Crystal; Symmetry; System; Method; Remark; Result; measured
C12H8N2O4; P-1; -; LDA; -; calculated smallest direct gap 2.149 eV; -
ordered Ge1.5Si0.5C; Imm2, no. 44; at 5 GPa; PBEsol; -; volume 14.8 Å³ per atom; -
elemental sulfur; C2/m, no. 12; -; QSGW; -; calculated band gap 1.95 eV; S (orthorhombic, Fddd): band gap = 2.6 eV
MoFe4Au; F-43m; +2% biaxial strain in the (001) plane; r²SCAN+SOC; doubtful; largest orbital moment on one atom, in size 0.029 μB; -
SnC2N2Se2; P-1; at 3 GPa; r²SCAN+rVV10; -; "longest distance from Sn to its first shell of neighbours 2.307 Å; change in volume -11.91 %"; -
ordered W0.75Mo0.25Se2; P-6m2, no. 187; -; PBEsol+DMFT; -; "largest lasting moment of a d shell in the paramagnet 0.036 μB; largest instantaneous moment of a d shell 1.755 μB"; -
TiCo4Ge3; I4/mmm, no. 139; -; r2SCAN; -; "density of states within about 0.2 eV of the Fermi level 0.246 states/eV per atom; spin polarisation near the Fermi level 73.05 %; shear modulus (Hill average) 52.81 GPa; Young's modulus (Hill average) 144.6 GPa; elastic constant C11 276.9 GPa; elastic constant C12 136.0 GPa"; -
rhombohedral gallium(III) fluoride; -; -; PBEsol; -; volume 11.8 Å³ per atom; volume = 11.77 Å³/atom (293 K, diffraction)
Mo; P63/mmc; -; EAM (force field); doubtful: it relaxed to a cell whose proportions differ from the given one's by over 8%; energy relative to the bcc structure 153.9 meV/atom; -
TiCoGe; P-62m, no. 189; at 5 GPa; r2SCAN; -; "density of states within about 0.2 eV of the Fermi level 0.581 states/eV per atom; spin polarisation near the Fermi level 14.95 %; largest spin moment on one atom 0.569 μB"; -
MnCo2Pb; Fm-3m, no. 225; -; MACE-MPA-0 (machine-learned potential); -; formation energy 0.25 eV per atom; -
ZrTi2VC4; C2/m, no. 12; -; PBEsol; -; formation energy -0.77 eV per atom; -
Rh6CuNiAl4; I4/mmm, no. 139; +2.4% biaxial strain in the (001) plane; PBEsol; -; net magnetic moment 0.12 μB per atom; -
CaMg5As4; P-3m1; -; PET-MAD-S 1.6 (machine-learned potential); -; lowest optical phonon at the zone centre (negative if imaginary) 61.84 cm⁻¹; -
C18H10Cl2O2S2; P-1, no. 2; -1.2% uniaxial strain along [100]; r²SCAN+D3(BJ); -; "lattice constant a 3.779 Å; lattice constant b 8.772 Å; lattice constant c 11.25 Å; density 1.761 g/cm³; mean distance to the nearest neighbour 1.266 Å; shortest distance from H to its first shell of neighbours 1.080 Å"; C18H10Cl2O2S2 (P-1): a = 3.861, b = 8.825, c = 11.232 Å (single crystal, 130 K, single-crystal X-ray diffraction, on the paper's own axes)
TaNb2MoC4; Cm, no. 8; +1.8% shear strain between [100] and [010]; r2SCAN; -; "density of states within about 0.2 eV of the Fermi level 0.265 states/eV per atom; energy relative to the unstrained cell 2.730 meV/atom; shear stress 4.406 GPa"; -